Relaxed structures from a DFT study of interstitial Pt in GeSi (F-43m); ordered model, neutral

They can include metastable forms, forms that only their symmetry keeps from distorting, and reference structures, such as a clean host or a free molecule. Many lattices were held, and may come from another functional.

A supercell with the defect (32 Ge, 1 Pt and 32 Si atoms), relaxed in r2SCAN:
65
Lattice="0 11.1066 0 -11.1066 0 0 0 0 11.1066" pbc="T T T"
Ge -5.394 0.039 0.04
Ge -2.78 2.785 0.012
Ge -0.009 5.556 0.012
Ge -8.369 8.17 0.04
Si -9.679 1.348 1.35
Si -1.371 4.147 1.391
Si -6.953 4.186 1.392
Si -4.133 6.909 1.361
Si -1.41 9.729 1.392
Si -4.156 1.455 1.457
Si -9.786 6.932 1.457
Si -6.9 9.676 1.483
Ge -11.074 2.743 2.744
Ge -2.78 0.011 2.786
Ge -5.587 2.811 2.813
Ge -2.761 5.537 2.776
Ge -8.341 5.556 2.786
Ge -5.497 8.273 2.779
Ge -0.035 8.363 2.812
Ge -8.316 11.092 2.809
Si -1.371 1.389 4.149
Si -9.72 4.147 4.148
Si -6.953 1.391 4.188
Si -4.163 4.179 4.18
Si -6.932 6.928 4.155
Si -1.403 6.939 4.18
Si -9.722 9.729 4.188
Si -4.152 9.708 4.155
Ge -2.761 2.774 5.539
Ge -11.104 5.537 5.538
Ge -8.317 8.318 5.531
Ge -5.542 11.093 5.531
Ge -0.009 0.011 5.557
Ge -8.341 2.785 5.557
Ge -5.552 5.565 5.567
Ge -2.789 8.328 5.567
Si -4.134 1.359 6.911
Si -9.786 1.455 6.934
Si -6.933 4.154 6.93
Si -1.403 4.178 6.94
Si -9.69 6.909 6.911
Si -6.941 9.717 6.904
Si -1.378 9.709 6.93
Si -4.191 6.967 6.968
Ge -8.369 0.038 8.172
Ge -5.497 2.777 8.274
Ge -8.317 5.53 8.319
Ge -2.789 5.565 8.329
Ge -0.001 8.273 8.274
Ge -2.754 11.093 8.319
Ge -0.035 2.811 8.364
Ge -5.585 8.36 8.362
Si -1.41 1.391 9.73
Si -6.901 1.482 9.678
Si -9.721 4.186 9.73
Si -4.152 4.154 9.71
Si -6.941 6.903 9.718
Si -1.378 6.928 9.71
Si -9.812 9.676 9.678
Si -4.127 9.717 9.718
Pt -7.738 10.514 10.515
Ge -8.316 2.807 11.093
Ge -5.542 5.53 11.095
Ge -2.754 8.318 11.095
Ge -0.031 11.092 11.093

A supercell with the defect (108 Ge, 1 Pt and 108 Si atoms), relaxed in r2SCAN:
217
Lattice="0 16.6599 0 -16.6599 0 0 0 0 16.6599" pbc="T T T"
Ge -10.946 0.039 0.038
Ge -5.552 0.002 0.002
Ge -8.319 2.792 0.007
Ge -2.789 2.788 0.005
Ge -11.104 5.557 -0.001
Ge -5.551 5.561 0.001
Ge -0.011 5.566 0.005
Ge -13.885 8.329 0.002
Ge -8.323 8.326 0
Ge -2.783 8.329 0.001
Ge -5.548 11.101 0
Ge -0.015 11.097 0.007
Ge -13.921 13.723 0.038
Ge -2.78 13.881 -0.001
Si -15.244 1.36 1.36
Si -4.172 1.393 1.394
Si -12.501 4.19 1.398
Si -6.935 4.177 1.393
Si -1.384 4.16 1.392
Si -15.277 6.948 1.394
Si -9.718 6.944 1.389
Si -4.162 6.938 1.392
Si -12.5 9.717 1.391
Si -6.934 9.71 1.389
Si -1.401 9.71 1.393
Si -9.697 12.473 1.373
Si -4.168 12.494 1.389
Si -6.941 15.276 1.391
Si -1.414 15.277 1.398
Si -9.693 1.451 1.452
Si -15.335 12.469 1.452
Si -12.46 15.236 1.489
Ge -8.319 0.007 2.792
Ge -2.789 0.006 2.787
Ge -16.64 2.757 2.757
Ge -11.129 2.805 2.805
Ge -5.555 2.783 2.782
Ge -2.773 5.55 2.778
Ge -13.889 5.566 2.787
Ge -8.331 5.558 2.779
Ge -11.109 8.331 2.778
Ge -5.549 8.326 2.779
Ge -0.005 8.332 2.782
Ge -13.89 11.097 2.792
Ge -8.319 11.097 2.777
Ge -2.781 11.109 2.779
Ge -11.059 13.836 2.796
Ge -5.554 13.886 2.778
Ge -0.028 13.906 2.805
Ge -13.876 16.654 2.817
Si -12.501 1.398 4.19
Si -6.935 1.393 4.177
Si -1.384 1.392 4.16
Si -15.275 4.16 4.16
Si -9.719 4.179 4.18
Si -4.164 4.167 4.168
Si -12.497 6.947 4.172
Si -6.942 6.943 4.168
Si -1.391 6.94 4.168
Si -15.276 9.71 4.177
Si -9.718 9.717 4.165
Si -4.167 9.718 4.168
Si -12.495 12.484 4.173
Si -6.941 12.494 4.165
Si -1.403 12.495 4.18
Si -15.281 15.277 4.19
Si -9.708 15.271 4.173
Si -4.171 15.273 4.172
Ge -2.773 2.778 5.549
Ge -0.001 5.55 5.549
Ge -11.104 -0.001 5.556
Ge -5.551 0.002 5.56
Ge -0.011 0.006 5.566
Ge -13.889 2.788 5.566
Ge -8.331 2.78 5.557
Ge -11.108 5.565 5.564
Ge -5.553 5.555 5.554
Ge -13.885 8.329 5.56
Ge -8.33 8.331 5.555
Ge -2.778 8.33 5.554
Ge -11.105 11.1 5.559
Ge -5.554 11.107 5.555
Ge -0.003 11.109 5.557
Ge -13.882 13.881 5.556
Ge -8.323 13.883 5.559
Ge -2.787 13.885 5.564
Si -15.277 1.393 6.948
Si -9.718 1.388 6.945
Si -4.162 1.391 6.939
Si -12.497 4.172 6.948
Si -6.942 4.167 6.943
Si -1.391 4.167 6.941
Si -15.275 6.938 6.939
Si -9.718 6.949 6.949
Si -4.167 6.943 6.943
Si -12.495 9.714 6.944
Si -6.943 9.719 6.944
Si -1.391 9.718 6.943
Si -15.272 12.494 6.945
Si -9.717 12.493 6.941
Si -4.173 12.494 6.949
Si -12.495 15.271 6.944
Si -6.938 15.271 6.944
Si -1.396 15.273 6.948
Ge -13.885 0.002 8.329
Ge -8.323 0.001 8.325
Ge -2.783 0.002 8.328
Ge -11.109 2.779 8.33
Ge -5.549 2.78 8.325
Ge -0.005 2.783 8.331
Ge -13.885 5.561 8.328
Ge -8.33 5.556 8.331
Ge -2.778 5.555 8.33
Ge -11.106 8.337 8.336
Ge -5.554 8.331 8.331
Ge -0.002 8.326 8.325
Ge -13.884 11.101 8.325
Ge -8.33 11.107 8.332
Ge -2.778 11.107 8.331
Ge -11.104 13.881 8.325
Ge -5.559 13.883 8.336
Ge -0.001 13.886 8.33
Si -12.5 1.391 9.718
Si -6.934 1.388 9.711
Si -1.401 1.393 9.711
Si -15.276 4.177 9.711
Si -9.718 4.165 9.717
Si -4.167 4.167 9.719
Si -12.495 6.943 9.714
Si -6.943 6.943 9.72
Si -1.391 6.943 9.719
Si -15.272 9.71 9.711
Si -9.718 9.724 9.725
Si -4.167 9.719 9.72
Si -12.492 12.485 9.706
Si -6.948 12.494 9.725
Si -1.389 12.494 9.717
Si -15.274 15.276 9.718
Si -9.709 15.268 9.706
Si -4.167 15.271 9.714
Ge -5.548 0.001 11.1
Ge -0.015 0.007 11.096
Ge -13.89 2.792 11.096
Ge -8.319 2.777 11.096
Ge -2.781 2.78 11.108
Ge -11.105 5.559 11.099
Ge -5.554 5.556 11.106
Ge -0.003 5.558 11.108
Ge -13.884 8.326 11.1
Ge -8.33 8.332 11.107
Ge -2.778 8.331 11.106
Ge -11.106 11.113 11.112
Ge -5.555 11.107 11.107
Ge 0 11.097 11.096
Ge -13.879 13.873 11.084
Ge -8.336 13.884 11.112
Ge -2.782 13.883 11.099
Ge -11.095 16.656 11.084
Si -9.697 1.372 12.474
Si -4.168 1.388 12.495
Si -15.335 1.451 12.47
Si -12.495 4.173 12.484
Si -6.941 4.165 12.495
Si -1.403 4.179 12.496
Si -15.272 6.944 12.495
Si -9.717 6.94 12.493
Si -4.173 6.949 12.495
Si -12.492 9.706 12.485
Si -6.948 9.724 12.495
Si -1.389 9.717 12.495
Si -15.256 12.473 12.474
Si -9.736 12.512 12.513
Si -4.164 12.493 12.493
Si -12.492 15.268 12.454
Si -6.93 15.268 12.485
Si -1.397 15.271 12.484
Ge -13.921 0.039 13.722
Ge -11.059 2.797 13.836
Ge -0.02 13.836 13.836
Ge -2.78 -0.001 13.881
Ge -5.554 2.779 13.885
Ge -0.028 2.805 13.906
Ge -13.882 5.557 13.881
Ge -8.323 5.559 13.882
Ge -2.787 5.565 13.885
Ge -11.104 8.326 13.88
Ge -5.559 8.337 13.882
Ge -0.001 8.331 13.885
Ge -13.879 11.085 13.872
Ge -8.336 11.113 13.883
Ge -2.782 11.1 13.882
Ge -11.131 13.908 13.908
Ge -5.549 13.881 13.88
Ge -8.307 16.656 13.872
Si -12.46 1.489 15.237
Si -15.373 15.236 15.237
Si -6.941 1.391 15.276
Si -1.414 1.398 15.278
Si -15.281 4.19 15.278
Si -9.708 4.173 15.271
Si -4.171 4.172 15.273
Si -12.495 6.943 15.272
Si -6.938 6.943 15.272
Si -1.396 6.947 15.273
Si -15.274 9.717 15.276
Si -9.709 9.706 15.269
Si -4.167 9.714 15.272
Si -12.492 12.453 15.269
Si -6.93 12.485 15.269
Si -1.397 12.484 15.271
Si -9.677 15.268 15.269
Si -4.167 15.271 15.272
Pt -13.294 16.07 16.07
Ge -13.876 2.817 16.653
Ge -11.095 11.085 16.655
Ge -8.307 13.873 16.655
Ge -0.04 16.654 16.653

A supercell with the defect (32 Ge, 1 Pt and 32 Si atoms), relaxed in HSE06 with r2SCAN's correction to the forces for the k-mesh:
65
Lattice="0 11.0927 0 -11.0927 0 0 0 0 11.0927" pbc="T T T"
Ge -5.4 0.044 0.042
Ge -2.781 2.787 0.015
Ge -0.012 5.556 0.015
Ge -8.361 8.174 0.042
Si -9.669 1.347 1.349
Si -1.374 4.145 1.393
Si -6.949 4.185 1.395
Si -4.132 6.904 1.363
Si -1.414 9.72 1.396
Si -4.158 1.455 1.457
Si -9.777 6.929 1.457
Si -6.893 9.665 1.489
Ge -11.061 2.743 2.742
Ge -2.781 0.017 2.786
Ge -5.583 2.813 2.812
Ge -2.76 5.535 2.775
Ge -8.335 5.555 2.785
Ge -5.491 8.265 2.781
Ge -0.038 8.357 2.811
Ge -8.307 11.082 2.809
Si -1.374 1.392 4.147
Si -9.713 4.145 4.147
Si -6.949 1.394 4.187
Si -4.163 4.178 4.179
Si -6.93 6.924 4.156
Si -1.406 6.935 4.179
Si -9.715 9.72 4.187
Si -4.153 9.701 4.156
Ge -2.76 2.777 5.534
Ge -0.001 5.535 5.533
Ge -8.311 8.315 5.529
Ge -5.54 11.085 5.529
Ge -0.013 0.017 5.554
Ge -8.335 2.787 5.554
Ge -5.549 5.565 5.563
Ge -2.79 8.324 5.563
Si -4.132 1.361 6.905
Si -9.777 1.455 6.931
Si -6.93 4.155 6.926
Si -1.406 4.178 6.936
Si -9.683 6.904 6.906
Si -6.939 9.71 6.904
Si -1.383 9.702 6.926
Si -4.191 6.963 6.965
Ge -8.361 0.044 8.173
Ge -5.49 2.783 8.263
Ge -8.311 5.531 8.314
Ge -2.79 5.565 8.322
Ge -0.008 8.266 8.264
Ge -2.756 11.085 8.313
Ge -0.038 2.812 8.356
Ge -5.582 8.356 8.355
Si -1.414 1.394 9.722
Si -6.893 1.488 9.666
Si -9.715 4.185 9.722
Si -4.153 4.155 9.703
Si -6.939 6.903 9.712
Si -1.383 6.925 9.703
Si -9.809 9.665 9.667
Si -4.131 9.711 9.712
Pt -7.764 10.537 10.537
Ge -8.308 2.81 11.081
Ge -5.54 5.53 11.084
Ge -2.756 8.315 11.084
Ge -0.036 11.082 11.08

A supercell with the defect (32 Ge, 1 Pt and 32 Si atoms), relaxed in PBEsol with r2SCAN's correction to the forces for the k-mesh:
65
Lattice="0 11.1205 0 -11.1205 0 0 0 0 11.1205" pbc="T T T"
Ge -5.418 0.045 0.045
Ge -2.789 2.793 0.018
Ge -0.011 5.574 0.02
Ge -8.378 8.2 0.038
Si -9.675 1.331 1.335
Si -1.369 4.149 1.397
Si -6.968 4.201 1.399
Si -4.136 6.914 1.363
Si -1.422 9.748 1.4
Si -4.174 1.467 1.467
Si -9.804 6.958 1.464
Si -6.904 9.683 1.49
Ge -11.075 2.734 2.735
Ge -2.791 0.021 2.793
Ge -5.604 2.827 2.826
Ge -2.761 5.542 2.781
Ge -8.36 5.574 2.791
Ge -5.498 8.276 2.788
Ge -0.044 8.386 2.824
Ge -8.321 11.101 2.817
Si -9.737 4.149 4.149
Si -6.968 1.396 4.201
Si -1.372 1.398 4.152
Si -4.173 4.192 4.193
Si -6.948 6.941 4.166
Si -1.41 6.95 4.19
Si -9.74 9.748 4.202
Si -4.162 9.724 4.164
Ge -2.764 2.784 5.544
Ge 0 5.542 5.541
Ge -8.331 8.337 5.543
Ge -5.554 11.109 5.542
Ge -0.013 0.021 5.571
Ge -8.358 2.793 5.569
Ge -5.563 5.582 5.581
Ge -2.798 8.343 5.578
Si -4.137 1.36 6.917
Si -6.946 4.162 6.942
Si -9.703 6.914 6.916
Si -6.959 9.737 6.925
Si -1.384 9.724 6.942
Si -9.807 1.467 6.955
Si -1.412 4.192 6.953
Si -4.206 6.987 6.986
Ge -8.385 0.044 8.199
Ge -5.497 2.786 8.277
Ge -8.329 5.542 8.334
Ge -2.8 5.582 8.343
Ge -0.007 8.277 8.278
Ge -2.762 11.109 8.335
Ge -0.045 2.827 8.384
Ge -5.6 8.383 8.38
Si -1.421 1.396 9.748
Si -6.907 1.49 9.687
Si -9.74 4.201 9.749
Si -4.162 4.162 9.726
Si -6.955 6.921 9.735
Si -1.386 6.942 9.728
Si -9.83 9.683 9.685
Si -4.145 9.737 9.739
Pt -7.817 10.6 10.598
Ge -8.323 2.82 11.103
Ge -5.554 5.542 11.109
Ge -2.763 8.336 11.111
Ge -0.037 11.101 11.101
